First-principles data

When the calcium silver bismuth antimonide Ca4Ag16Bi3Sb (space group P-43m) is calculated with r2SCAN meta-GGA, the atomic volume is 21.3 Å^3/atom.
We ran r2SCAN meta-GGA on the Ta-W compound Ta5W3 (space group P4/mmm) and found that its atomic volume is 17.1 Å^3/atom.
We ran MACE-MPA-0 (machine-learned potential) on the W-Co-Pt compound WCoPt2 (space group Cmcm) and found that its atomic volume is 14.3 Å^3/atom.
We ran MS-PBEl on Fr2MgS2 (space group Ibam) and found that its atomic volume is 36.8 Å^3/atom.
When Ag2Si4Bi5As (space group P1) is calculated with DFT (PBEsol), the atomic volume is 29.0 Å^3/atom.
When the beryllium mercury telluride Be3HgTe4 (space group P-43m) is calculated with MACE-MPA-0 (machine-learned potential), the atomic volume is 26.0 Å^3/atom.
We ran r2SCAN meta-GGA on Sn2BiSbS5 (space group Cm) and found that its atomic volume is 26.6 Å^3/atom.
We ran HSE06 hybrid DFT on MgZrO3 (space group Pnma) and found that its atomic volume is 11.4 Å^3/atom.
We ran r2SCAN meta-GGA on the W-Co-Ni compound WCo2Ni (space group P4/mmm) and found that its atomic volume is 11.4 Å^3/atom.
When the Mn-Ru-Bi compound MnRuBi4 (space group P2/m) is calculated with r2SCAN meta-GGA, the atomic volume is 26.0 Å^3/atom.
When the lithium nickel silicide LiNi2Si (space group Fm-3m) is calculated with PET-MAD-S 1.6 (machine-learned potential), the atomic volume is 10.3 Å^3/atom.
We ran HSE06 hybrid DFT on Mg3ZnGa2P2N8 (space group P1) and found that its atomic volume is 10.9 Å^3/atom.
We ran PET-OMAD-S (machine-learned potential) on InGa2As2Sb (space group P1) and found that its atomic volume is 26.3 Å^3/atom.
When the mercury zinc telluride HgZnTe2 (space group I-42d) is calculated with r²SCAN+rVV10, the atomic volume is 31.2 Å^3/atom.
We ran SevenNet-0 (machine-learned potential) on the iron aluminum silicide Fe3Al2Si3 (space group P-1) and found that its atomic volume is 12.2 Å^3/atom. In experiments on it, the volume is 12.54 Å³/atom (293 K, diffraction).
When the Rh-Ni-Zn compound RhNi2Zn3 (space group P4/mmm) is calculated with r2SCAN meta-GGA, the atomic volume is 12.2 Å^3/atom.